SevenNet-0 (machine-learned potential) predicts that Ca4Co4BC3 (space group I4mm) has a heat of formation of -0.2 eV atom⁻¹.

PBEsol gives CdIn2SnAsP3 (space group Cm) a heat of formation of -0.1 eV atom⁻¹.

HSE06 predicts that Hf2VZn (space group P4/mmm) (remark: doubtful: it includes the strain energy of another functional's geometry) has a heat of formation of 0.0 eV atom⁻¹.

LDA predicts that C6NH6Br3 (space group P21/m) (remark: doubtful: it includes the strain energy of another functional's geometry) has a heat of formation of -0.2 eV atom⁻¹.

MACE-MPA-0 (machine-learned potential) predicts that HfTaSi (space group P4/mbm) has a heat of formation of -0.6 eV atom⁻¹.

r2SCAN predicts that Ba2Ti2PN3 (space group Imma) has a heat of formation of -1.4 eV atom⁻¹.

r2SCAN predicts that YNiAl3 (space group Pnma) has a heat of formation of -0.6 eV atom⁻¹. In the lab, it shows a formation enthalpy of -299 kJ/mol (high-temperature direct synthesis calorimetry).

HSE06 gives AsTe2 (space group P-3m1) (remark: doubtful: it includes the strain energy of another functional's geometry) a heat of formation of 0.1 eV atom⁻¹.

r2SCAN gives Ba3Sr2SnS6 (space group C2) a heat of formation of -2.1 eV atom⁻¹.

r2SCAN predicts that Pt4Ag5 (space group I4/mmm) has a heat of formation of 0.0 eV atom⁻¹.

vdW-DF-C09 predicts that ZrTaCSn (space group P-3m1) (remark: doubtful: it includes the strain energy of another functional's geometry) has a heat of formation of -0.7 eV atom⁻¹.

LDA predicts that MnCuFeGe3 (space group Imma) (remark: doubtful: it includes the strain energy of another functional's geometry) has a heat of formation of 0.0 eV atom⁻¹.

r2SCAN gives La3Y3P2S4 (space group Cm) a heat of formation of -2.2 eV atom⁻¹.

N12 predicts that MnPdS2 (space group R-3m) (remark: doubtful: it includes the strain energy of another functional's geometry) has a heat of formation of -0.3 eV atom⁻¹.

r2SCAN+rVV10 gives Ti3Al7 (space group C2/m) (remark: doubtful: it includes the strain energy of another functional's geometry) a heat of formation of -0.5 eV atom⁻¹.

r2SCAN predicts that Ga3P2As (space group C2/m) has a heat of formation of -0.3 eV atom⁻¹.

PBEsol predicts that CaPdAs2 (space group Cmcm) has a heat of formation of -0.8 eV atom⁻¹.

AM05 gives TaRh2Ni (space group I4/mmm) a heat of formation of -0.4 eV atom⁻¹.

BEEF-vdW gives Rh3Ga (space group Pm-3m) (remark: doubtful: it includes the strain energy of another functional's geometry) a heat of formation of -0.2 eV atom⁻¹.

PET-OMat-S (machine-learned potential) gives Co3Cu4Al (space group P3m1) a heat of formation of 0.1 eV atom⁻¹.

r2SCAN gives Fe2ZnAl (space group I-4m2) a heat of formation of -0.1 eV atom⁻¹.

PBEsol gives AgTeI (space group C2/m) a heat of formation of -0.2 eV atom⁻¹.

r2SCAN predicts that Sb2GeO5 (space group Cmc21) has a heat of formation of -1.6 eV atom⁻¹.

PET-MAD-S 1.6+D3(BJ) (machine-learned potential) gives AgCdHgAlTe4 (space group I-4) a heat of formation of -0.4 eV atom⁻¹.